Formula & Symmetry & System & lab value & Theory & Remark & Result \\
\hline
monoclinic TiNbMo$_{2}$ & C2/m & - & - & DFT (PBE) & - & DOS near E$_{F}$ (about ±0.2 eV) 1.132 states/eV per atom; average Fermi velocity 4.474 10⁵ m/s; VRH shear modulus G 55.01 GPa; aggregate Young's modulus Y (VRH) 150.7 GPa; Voigt-Reuss-Hill Poisson ratio ν$_{VRH}$ 0.370; polycrystalline longitudinal sound velocity 5.630 km/s \\
face-centered cubic cobalt & - & - & saturation moment per atom 1.7 μB (fcc, approximate value) & DFT-LDA & - & magnetic moment 1.61 μB/atom \\
Cd5SeTe4 & R3m & - & - & DFT (PBEsol) & without LO-TO splitting & maximum zone-center phonon frequency (no LO-TO splitting) 183 cm-1 \\
TiTaNi3Al3 & R3m & - & - & DFT (PBEsol) & - & E$_{f}$ -0.43 eV atom⁻¹ \\
trigonal CdHgSe$_{2}$ & P3m1 & - & - & MACE-MPA-0 (machine-learned potential) & - & K$_{0}$ 39 GPa \\
tetragonal Lu$_{2}$Pd$_{2}$Cd & P4/mbm & - & - & PET-OMat-S (machine-learned potential) & - & E$_{f}$ -0.82 eV atom⁻¹ \\
hexagonal WMoS$_{2}$Se$_{2}$ & P-6m2 & [1-100] axis strained by +2%, remaining dimensions unchanged & WMoS2Se2 (alloy, P63/mmc): optical gap 1.74 eV (nanostructure, UV-Vis absorbance) & optB88-vdW & - & theoretical VBM–CBM gap 0.71 eV \\
Mo3ReS4Se4 & #156 & pressure: 4 GPa & - & PBE+D3(BJ) & - & lattice parameter along the a axis 3.157 Å; unit cell dimension c 23.91 Å; crystal density 7.387 g/cm³; mean nearest-neighbour distance 2.437 Å; minimum distance from Mo to its nearest neighbors 2.387 Å; maximum first-shell Mo–neighbour separation r$_{max}$ 2.506 Å \\